Computed values

Q: What does OFR2 give for Mo$_3$Nb$_5$ (space group P4/mmm) (+1% biaxial strain in the (100) plane)?
A: The electronic DOS in a window of about ±0.2 eV centered on the Fermi energy is 0.831 states/eV per atom.

Q: What does r2SCAN give for Mn2C (space group Pnnm)?
A: The wavenumber of the lowest-lying optical phonon at the Brillouin zone centre (negative if imaginary) is 66.25 1/cm.

Q: What does PBEsol give for As$_6$In$_8$PSb (space group R3m) (remark: without LO-TO splitting)?
A: The maximum zone-center phonon frequency (no LO-TO splitting) is 305 1/cm.

Task: estimate the MS2 result for Li2Al2SeTe3 (space group C2) (remark: doubtful: it includes the strain energy of another functional's geometry).
Answer: ΔE$_f$ -0.88 eV per atom

Q: What does PBEsol give for AlCdIrTi (space group F$\bar{4}$3m)?
A: The ΔE$_f$ is -0.45 eV per atom.

Task: estimate the r2SCAN result for PbS2 (space group Pbcn).
Answer: V/N 27.1 A^3/atom

Q: What does r2SCAN give for ordered Sc$_{0.25}$Al$_{0.75}$N (space group R3m) (+0.75% biaxial strain in the (0001) plane)?
A: The length of lattice vector a is 3.190 angstrom, the lattice constant c is 31.38 angstrom, the mass per unit volume is 3.278 g cm⁻³, the ⟨d$_{NN}$⟩ is 1.916 angstrom, the shortest Al–neighbor distance in the first coordination shell is 1.888 angstrom and the maximum first-shell bond length around aluminum is 1.939 angstrom.

Task: estimate the PBEsol result for AlHg$_2$LiSe$_4$ (space group I$\bar{4}$) (+2% biaxial strain in the (110) plane) (remark: doubtful).
Answer: average high-frequency dielectric constant 8.062 and long-wavelength index of refraction (isotropic average) 2.839

Q: What does r2SCAN give for Cu$_3$Pt (space group Pmmm)?
A: The aggregate shear-wave velocity V$_S$ is 2.170 km s⁻¹ and the Debye temperature from elastic wave velocities is 312.6 K.

Task: estimate the MACE-MPA-0 (machine-learned potential) result for CGa$_2$Mn$_2$Y (space group P4/mmm) (-1% uniaxial strain along [100]).
Answer: wavenumber of the lowest-lying optical phonon at the Brillouin zone centre (negative if imaginary) -51.38 1/cm

Task: estimate the r²SCAN+D3(BJ) result for ZrTi3Si4 (space group Cm) (-1% uniaxial strain along [100]).
Answer: V/N 15.2 A^3/atom

Q: What does PBEsol give for Cu$_4$GaIn$_3$O$_8$ (space group P$\bar{3}$m1)?
A: The V/N is 13.0 A^3/atom.

Q: What does HISS give for HfN$_6$Ta$_2$Zr$_3$ (space group P$\bar{6}$m2)?
A: The calculated band gap is 0.00 eV.

Q: What does PBEsol give for Ta5W (space group Cmmm)?
A: The λ$_e$-ph is 0.742 and the conduction-electron mean free path at 300 K is 4.554 nm.

Q: What does BEEF-vdW give for BaCd$_2$Cs$_2$Se$_4$ (space group C2/m) (+3.6% uniaxial strain along [100])?
A: The V/N is 38.5 A^3/atom.

Task: estimate the OFR2 result for ScCu4In (space group F-43m).
Answer: V/N 14.2 A^3/atom

Q: What does PBEsol+U+SOC give for CeIrSi$_3$ (space group I4mm)?
A: The electronic DOS in a window of about ±0.2 eV centered on the Fermi energy is 1.327 states/eV per atom and the max. abs. orbital moment on a single atom is 0.140 μB.

Task: estimate the r²SCAN+D3(BJ)-ATM result for inverse spinel Cd$_2$O$_4$Sn (space group Imma).
Answer: energy difference ΔE with respect to the Pbam phase 36.03 meV/atom

Q: What does TM give for VFe4 (space group I4/mmm) (remark: doubtful)?
A: The electronic DOS in a window of about ±0.2 eV centered on the Fermi energy is 0.548 states/eV per atom, the spin polarization around the Fermi energy is 18.98 % and the largest local magnetic moment (spin contribution) is 2.477 μB.

Task: estimate the TASK result for AuBa$_2$P (space group R$\bar{3}$m).
Answer: CBM effective mass 0.41 m_e

Q: What does MACE-MPA-0 (machine-learned potential) give for NbO$_4$Rb$_3$ (space group Imm2)?
A: The wavenumber of the lowest-lying optical phonon at the Brillouin zone centre (negative if imaginary) is -95.15 1/cm.

Task: estimate the SevenNet-l3i5 (machine-learned potential) result for MgPPt (space group P$\bar{6}$m2).
Answer: wavenumber of the lowest-lying optical phonon at the Brillouin zone centre (negative if imaginary) -26.30 1/cm

Q: What does PBEsol give for In$_2$Se$_4$Zn (space group P$\bar{4}$2m) (+2% biaxial strain in the (001) plane)?
A: The V/N is 26.9 A^3/atom.
Experiment gives unstrained In2Se4Zn (I-4) a volume of 26.60 Å³/atom (diffraction).

Q: What does r²SCAN+D3(BJ) give for Pd$_3$S$_2$Se$_3$Te (space group P3m1)?
A: The electronic DOS in a window of about ±0.2 eV centered on the Fermi energy is 0.414 states/eV per atom.

Task: estimate the PET-OMat-S (machine-learned potential) result for Co$_2$Si (space group Fm$\bar{3}$m) (+1% biaxial strain in the (001) plane).
Answer: strain energy E$_s$ 2.256 meV/atom and average of the two in-plane principal stresses (tension taken as positive) 2.939 GPa

Task: estimate the HSE06 result for MoRu (space group Pmma) (remark: doubtful: it includes the strain energy of another functional's geometry).
Answer: ΔE$_f$ 0.09 eV per atom

Q: What does PBEsol give for HfO$_3$Sr (space group Cmcm) (+1.5% biaxial strain in the (010) plane)?
A: The calculated band gap is 3.88 eV.
Experimentally, unstrained HfO3Sr (cubic perovskite, Pm-3m) has a band gap of 6.1 eV.

Q: What does PBEsol+D4 give for BrCl$_2$Na (space group P6$_3$/mmc)?
A: The static dielectric constant κ is 7.5.

Q: What does r2SCAN give for Cs$_3$PS$_3$ (space group R3m) (+1.5% uniaxial strain along [1-100], other dimensions held)?
A: The ⟨d$_{NN}$⟩ is 2.702 angstrom, the shortest Cs–neighbor distance in the first coordination shell is 3.462 angstrom and the maximum first-shell bond length around cesium is 4.456 angstrom.

Q: What does vdW-DF3-opt2 give for MgSn (space group Pm$\bar{3}$m)?
A: The electronic DOS in a window of about ±0.2 eV centered on the Fermi energy is 0.485 states/eV per atom.

Q: What does WC give for Na2PbS2 (space group P-3m1)?
A: The ΔE$_f$ is -0.93 eV per atom.

Task: estimate the PET-MAD-S 1.6 (machine-learned potential) result for CuGa3P2Te2 (space group P-4m2).
Answer: wavenumber of the lowest-lying optical phonon at the Brillouin zone centre (negative if imaginary) 56.35 1/cm, average κ$_L$ at 300 K 11.88 W m⁻¹ K⁻¹, κ$_{ph}$(300 K) perpendicular to the c axis 13.40 W m⁻¹ K⁻¹, κ$_L$ along the c axis at 300 K 8.847 W m⁻¹ K⁻¹ and mean κ$_{lat}$ of the monoisotopic crystal at T = 300 K 12.29 W m⁻¹ K⁻¹